Simulation summary

Task: estimate the r2SCAN+rVV10 result for monoclinic BBaBiS4 (No. 11).
Answer: atomic volume 22.5 Å³ per atom
Measurements on BBaBiS4 (C2/m) find a volume of 24.76 Å³/atom (293 K, diffraction).

Q: What does r2SCAN+rVV10 give for orthorhombic La2NiSb (No. 62)?
A: The atomic volume is 27.6 Å³ per atom.

Task: estimate the r2SCAN+rVV10 result for orthorhombic barium cuprate (BaCuO2) (No. 63).
Answer: atomic volume 15.9 Å³ per atom

Task: estimate the r²SCAN result for triclinic BiF6Li3 (No. 2).
Answer: atomic volume 10.3 Å³ per atom